First-principles data

CoNiCu₃ (space group Imm2), at a pressure of 5 GPa by EAM (force field) -> cell volume per atom 11.1 Å³/atom
Bi2Te3-type In2Te3 (space group R-3m) by r²SCAN+D3(BJ) -> cell volume per atom 30.8 Å³/atom [experiment: In2Te3 (F-43m): volume 35.18 Å³/atom (diffraction)]
K₂ZrTiO₆ (space group Cm), uniaxially strained by +1.6% along [100] by DFT (PBEsol) -> cell volume per atom 13.3 Å³/atom
Hf2Zr2TiO10 (space group R3m) by r2SCAN meta-GGA -> cell volume per atom 10.5 Å³/atom
MoP (space group I41md) by DFT (PBEsol) -> cell volume per atom 14.2 Å³/atom [experiment: MoP (P-6m2): volume 14.35 Å³/atom (diffraction)]
MgRuIn (space group Amm2), (001) in-plane biaxial strain of -2.4% by r²SCAN+D3(BJ) -> cell volume per atom 16.2 Å³/atom
Au₂SnSb₂ (space group R3̄m) by DFT-LDA -> cell volume per atom 22.9 Å³/atom
FeSn8 (space group P-62m) by vdW-DF2 -> cell volume per atom 30.7 Å³/atom